Calculated properties

According to PBEsol+SOC, CsO₂Tl (R-3m, rhombohedral) (remark: doubtful) has a hole mass (harmonic mean over directions) of 1.199 m_e.

According to r2SCAN+D3(BJ), Pb₂S₃Se₃Ti (P3m1, trigonal) (at the lattice parameters of TiSn₂S₃Se₃) (remark: without LO-TO splitting) has a top optical phonon of 315 cm⁻¹.

According to GW (G0W0@HSE06), Ba₃Cu₂O₅S₂Sc₂ (I4/mmm, tetragonal) ([001] axis strained uniaxially by -2.25%) has a calculated smallest direct gap of 3.270 eV. Measurements on unstrained Ba3Cu2O5S2Sc2 (I4/mmm) find a band gap of 3.27 eV (powder, diffuse reflectance).

At the SevenNet-l3i5 (machine-learned potential) level, AuBrRb₂ (R-3m, rhombohedral) shows a shear modulus (Hill average) of 3.02 GPa, a Young's modulus (Hill average) of 8.27 GPa, an elastic constant C11 of 14.87 GPa, an elastic constant C12 of 7.27 GPa, an elastic constant C13 of 9.55 GPa and an elastic constant C33 of 11.77 GPa.

At the DFT-LDA level, AsBi₂PSc₄ (P2/m, monoclinic) shows a calculated band gap of 0.00 eV.

At the PET-OMat-S (machine-learned potential) level, Ag4InBi3Sb4 (Pm) shows an energy of formation of 0.11 eV per atom.

At the hybrid DFT (HSE06) level, Ca2Pd2Li (Immm) (remark: without LO-TO splitting) shows a top optical phonon of 376 cm⁻¹.

According to DFT (PBEsol), AlAs₂Ga₂P (Imm2, orthorhombic) has a mean electron mass of 0.09 electron masses.

At the DFT (r2SCAN) level, PbSSeSn (P2/m, monoclinic) ([100] axis strained uniaxially by -0.5%) shows an energy relative to the unstrained cell of 0.100 meV/atom and a uniaxial stress, positive in tension of -0.240 GPa.

At the DFT (PBEsol) level, Cr₂Hf₂N₆NbTi (C2, monoclinic) shows a net moment of 0.33 μB per atom.

At the DFT (PBEsol) level, Ba2SrAs2 (P-3m1) shows an elastic constant C44 of 19.00 GPa, a highest zone-centre vibration of the computed cell of 144.2 cm⁻¹, an energy of mixing from Sr3As2 and Ba3As2 in the P-3m1 structure of 26.96 meV/atom, a Poisson's ratio (Hill average) of 0.326, a longitudinal speed of sound in a polycrystal of 3.280 km/s and a transverse speed of sound in a polycrystal of 1.666 km/s.

At the TASK level, Ga₂Na₂O₂SSe (Pm, monoclinic) (biaxial ε_∥ = -2%, (001) plane) shows a calculated smallest direct gap of 4.354 eV.

According to DFT (PBEsol), In2AlGaAs2Sb2 (Pm) (+1.5% biaxial strain in the (001) plane) has a volume of 28.9 Å³ per atom.

At the hybrid DFT (HSE06) level, Rb2MnBr4 (I4/mmm) (remark: not the ground state) shows an energy of formation of -1.70 eV per atom.

According to DFT (PBEsol), BiO₄Ta (Pnc2, orthorhombic) has a static permittivity of 40.7. In the lab, BiO4Ta (phase not stated) shows a static permittivity of 43.5 (ceramic, microwave frequency).

According to HSEsol, FeSi₂ (Fm-3m, cubic) (biaxial ε_∥ = -1%, (111) plane) has a volume of 12.3 Å³ per atom. Experimentally, unstrained FeSi2 (P4/mmm) has a volume of 12.88 Å³/atom (diffraction).

At the DFT-LDA level, AsGa₃In₂P₄ (Imm2, orthorhombic) shows a calculated band gap of 0.80 eV.

According to DFT (r2SCAN), AgCuZn₄ (P4/mmm, tetragonal) has an energy of formation of 0.11 eV per atom.

At the PET-MAD-S 1.6 (machine-learned potential) level, CuZr2 (C2/m) (at 5 GPa) shows a lowest optical phonon at the zone centre (negative if imaginary) of 86.91 cm⁻¹.

According to MACE-MPA-0 (machine-learned potential), Pd5Sn (R32) has a shear modulus (Hill average) of 36.96 GPa, a Young's modulus (Hill average) of 102.3 GPa, an elastic constant C11 of 204.4 GPa, an elastic constant C12 of 139.0 GPa, an elastic constant C13 of 101.4 GPa and an elastic constant C33 of 237.4 GPa.

At the DFT (PBEsol) level, CdK₂S₄Sn (I-4, tetragonal) (at 1 gigapascals) shows a volume of 26.9 Å³ per atom.

At the rVV10 level, Sn2MoS3Te3 (P3m1) shows a bulk modulus of 35 GPa.

According to vdW-DF-cx, AlCu₄Zn₂ (I4/mmm, tetragonal) has a density of states within about 0.2 eV of the Fermi level of 0.260 states/eV per atom.

At the r2SCAN+rVV10 level, HfK₂PbTe₄ (P2/m, monoclinic) (at 0.5 gigapascals) shows a volume of 34.0 Å³ per atom.

At the r2SCAN+D3(BJ) level, chalcopyrite CuGaTe₂ (I-42d, tetragonal) shows a highest zone-centre vibration of the computed cell of 210.9 cm⁻¹.

At the DFT (PBEsol) level, AlGa₃N₂P₂ (P3m1, trigonal) shows a bulk modulus of 115 GPa.

At the SCAN level, CsSnSb (R3m) (remark: doubtful: it includes the strain energy of another functional's geometry) shows an energy of formation of -0.38 eV per atom.

According to PET-OMAD-S (machine-learned potential), Al₃NbZn₂ (P4/mmm, tetragonal) has an elastic constant C44 of 8.92 GPa and a Poisson's ratio (Hill average) of 0.384.

At the HSEsol+SOC level, CdPt₃ (Cmmm, orthorhombic) shows a calculated band gap of 0.00 eV.

According to DFT-LDA, TaV₂W₃ (Amm2, orthorhombic) (at the lattice parameters of TaNb₂W₃) has a density of states within about 0.2 eV of the Fermi level of 0.965 states/eV per atom.

At the GFN1-xTB (tight binding) level, AlAsGa₂P₂ (I-4m2, tetragonal) (at 3 gigapascals) shows a volume of 21.5 Å³ per atom.

According to DFT (PBEsol), GeO₈SnZr₂ (Cmmm, orthorhombic) (remark: without LO-TO splitting) has a top optical phonon of 763 cm⁻¹.